Computed values

With r2SCAN, on the structure from r2SCAN+rVV10, we obtain for germanium telluride (space group P2$_1$3) a high-frequency dielectric constant calculated with r2SCAN of 39.33. Experiment gives GeTe (R3m) an electronic permittivity of 36 (295 K). With r2SCAN, on the structure from r2SCAN, we obtain for perovskite calcium titanate (space group Pnma) a high-frequency dielectric constant calculated with r2SCAN of 5.64. When it is measured, the electronic permittivity is 5.7 (single crystal, infrared reflectivity fit).